Calculated properties

| Formula | Space group | Case | Theory | Remark | Result | lab value |
|---|---|---|---|---|---|---|
| Sr2MgAl2In | Cm | - | r2SCAN meta-GGA | - | volume 27.9 Å³ per atom | - |
| V3W2 | Fmmm | - | r2SCAN+SOC | - | volume 14.2 Å³ per atom | - |
| Lu3ScN2O3 | Cm | - | DFT (PBEsol) | - | electron effective mass 0.85 electron masses | - |
| Rh3CuGa2 | P-3m1 | - | MN15-L | - | density of states within about 0.2 eV of the Fermi level 0.457 states/eV per atom | - |
| TiBiTe2 | P-6m2 | - | TM | - | magnetic moment 0.09 μB per atom | - |
| Sc2SbTe | P-6m2 | - | DFT (PBEsol) | - | volume 24.9 Å³ per atom | - |
| Ba2TiMnSe6 | P-3m1 | +0.75% biaxial strain in the (0001) plane | SevenNet-l3i5 (machine-learned potential) | not the ground state | volume 26.3 Å³ per atom | - |
| scheelite-type CaMoO4 | - | -1% uniaxial strain along [001] | DFT (PBEsol) | - | energy relative to the unstrained cell 0.421 meV/atom; uniaxial stress, positive in tension -1.065 GPa | - |
| Ni2AuPb | Fm-3m | - | PET-OMAD-S (machine-learned potential) | - | shear modulus (Hill average) 30.37 GPa; Young's modulus (Hill average) 85.26 GPa; elastic constant C11 163.5 GPa; elastic constant C12 139.9 GPa; elastic constant C44 56.08 GPa; Poisson's ratio (Hill average) 0.404 | - |
| 4H-SnS2 | P63mc | - | rev-vdW-DF2 | - | volume 23.1 Å³ per atom | - |
| SrSn4Se2S3 | Imm2 | - | HISS+SOC | - | electron effective mass 0.19 electron masses | - |
| RbScTe2 | P-3m1 | - | DFT-LDA | - | elastic Debye temperature 208.7 K | - |
| Hg2GeSiAs4 | I-42m | - | DFT-LDA | without LO-TO splitting | highest zone-center phonon 364 cm⁻¹ | - |
| NiAl | Pmmn | - | TPSS | - | density of states within about 0.2 eV of the Fermi level 0.568 states/eV per atom; mean Fermi velocity 4.529 10⁵ m/s | - |
| 3R-NbS2 | R3m | +1% biaxial strain in the (0001) plane | GFN1-xTB (tight binding) | doubtful: it relaxed to a cell whose proportions differ from the given one's by over 8% | volume 16.2 Å³ per atom | - |
| InGa2P2As | I-4m2 | +1.2% biaxial strain in the (001) plane | DFT-LDA | - | theoretical band gap 0.55 eV | - |
| Cu2MgSiSe2Te2 | Fmm2 | - | PBEsol+SOC | - | theoretical band gap 0.45 eV | - |
| 2H-TaS2 | - | +3% biaxial strain in the (0001) plane, other dimensions held | rVV10 | without LO-TO splitting | highest zone-center phonon 375 cm⁻¹ | unstrained TaS2 (2H, P63/mmc): highest zone-centre phonon = 400 cm⁻¹ (Raman spectroscopy) |
| Ga7Al | P-6m2 | - | PET-MAD-S 1.6 (machine-learned potential) | - | elastic constant C11 65.41 GPa; elastic constant C12 60.01 GPa; elastic constant C13 48.21 GPa; elastic constant C33 66.83 GPa; elastic constant C44 -1.58 GPa | - |
| Ta4C | I41/amd | - | PET-OMAD-S (machine-learned potential) | - | formation energy -0.09 eV per atom | - |
| Sc2ZnAl3 | R-3m | - | DFT-LDA | - | volume 16.6 Å³ per atom | - |
| TiPtSSe3 | Pm | +1.5% biaxial strain in the (100) plane | HSE06+D3(BJ) | - | theoretical band gap 0.21 eV | - |
| Sc3InN4 | I4/mmm | +2% uniaxial strain along [001] | r2SCAN meta-GGA | - | lattice constant a 4.525 Å; lattice constant c 9.306 Å; density 5.328 g/cm³; mean distance to the nearest neighbour 2.254 Å; shortest distance from Sc to its first shell of neighbours 2.238 Å; longest distance from Sc to its first shell of neighbours 2.326 Å | - |
| Ca3Be2Cu2As4 | P-3m1 | - | r2SCAN meta-GGA | - | density of states within about 0.4 eV of the Fermi level 0.117 states/eV per atom | - |